Q: What does r2SCAN+rVV10 give for rhombohedral Sc2SnS (space group No. 166)?
A: The volume is 20.6 Å³/atom.

Q: What does r²SCAN give for Zr2IrAl3 (space group P63/mmc)?
A: The volume is 17.0 Å³/atom.

Task: estimate the r2SCAN+rVV10 result for orthorhombic La2AlGe2 (space group No. 71).
Answer: volume 24.3 Å³/atom

Q: What does r2SCAN+U give for triclinic FeVO4?
A: The volume is 13.0 Å³/atom.
Experimentally, it has a volume of 12.85 Å³/atom (diffraction).

Task: estimate the r2SCAN+rVV10 result for tetragonal ordered Hg0.75Zn0.25S (space group No. 121).
Answer: volume 23.8 Å³/atom

Task: estimate the r²SCAN result for tetragonal Sc2RhGa8 (space group No. 123).
Answer: volume 16.8 Å³/atom

Task: estimate the r2SCAN+rVV10 result for rhombohedral TlNdTe2 (space group No. 166).
Answer: volume 36.1 Å³/atom

Q: What does r²SCAN give for cubic Fe7Co24Ge (space group No. 221)?
A: The volume is 11.1 Å³/atom.

Task: estimate the r²SCAN result for orthorhombic Sr11CaLu24O48 (space group No. 44).
Answer: volume 14.0 Å³/atom

Task: estimate the r²SCAN result for triclinic AgPb16Zr12Ti3O48 (space group No. 1).
Answer: volume 14.1 Å³/atom

Task: estimate the r²SCAN result for monoclinic LiMo3O8 (space group No. 12).
Answer: volume 13.6 Å³/atom

Task: estimate the r²SCAN result for tetragonal W3B2 (space group No. 127).
Answer: volume 11.5 Å³/atom

Q: What does r²SCAN give for orthorhombic Mn4SiP (space group No. 62)?
A: The volume is 12.5 Å³/atom.

Q: What does r2SCAN+U give for MnSnI4 (space group C2/m)?
A: The volume is 40.0 Å³/atom.

Q: What does r²SCAN give for tetragonal UNiCuSi2 (space group No. 119)?
A: The volume is 15.3 Å³/atom.

Task: estimate the r²SCAN result for cubic Sr2AlSbO6 (space group No. 225).
Answer: volume 11.7 Å³/atom

Task: estimate the r2SCAN+rVV10 result for Mn3Co4Al (space group I4/mmm).
Answer: volume 11.3 Å³/atom

Q: What does r²SCAN give for trigonal LaScPd2Ge2 (space group No. 164)?
A: The volume is 19.9 Å³/atom.

Q: What does r2SCAN+rVV10 give for trigonal In2Ga4O9 (space group No. 165)?
A: The volume is 10.6 Å³/atom.

Task: estimate the r2SCAN+rVV10 result for monoclinic Sr8VMn15Sb16 (space group No. 8).
Answer: volume 27.7 Å³/atom

Task: estimate the HSE06 result for monoclinic Bi6O8S (space group No. 12).
Answer: volume 19.9 Å³/atom

Q: What does r²SCAN give for V2SnC MAX phase (space group P63/mmc) (no spin)?
A: The volume is 13.5 Å³/atom.

Task: estimate the HSE06 result for monoclinic SnNbO4 (space group No. 15).
Answer: volume 12.7 Å³/atom

Task: estimate the r2SCAN+rVV10 result for Sr2Ga (space group C2/m).
Answer: volume 39.4 Å³/atom

Task: estimate the r²SCAN result for Dy2Ni3Si5 (space group Ibam).
Answer: volume 14.8 Å³/atom

Q: What does PBEsol give for rutile RuO2?
A: The volume is 10.3 Å³/atom.
In the lab, it shows a volume of 10.46 Å³/atom (diffraction).

Q: What does r²SCAN give for TmVO4 (space group I41/amd)?
A: The volume is 12.8 Å³/atom.
In the lab, it shows a volume of 12.66 Å³/atom (diffraction).

Task: estimate the r²SCAN result for orthorhombic TiPd3Al (space group No. 63).
Answer: volume 14.8 Å³/atom

Q: What does r²SCAN give for tetragonal Ce2Ni4AlSi3 (space group No. 115)?
A: The volume is 15.5 Å³/atom.

Q: What does r²SCAN give for monoclinic PbCu2HgTeS3 (space group No. 8)?
A: The volume is 24.2 Å³/atom.

Task: estimate the r²SCAN result for ErIrP (space group Pnma).
Answer: volume 16.6 Å³/atom

Q: What does r²SCAN give for hexagonal La2IrSi3 (space group No. 191)?
A: The volume is 21.7 Å³/atom.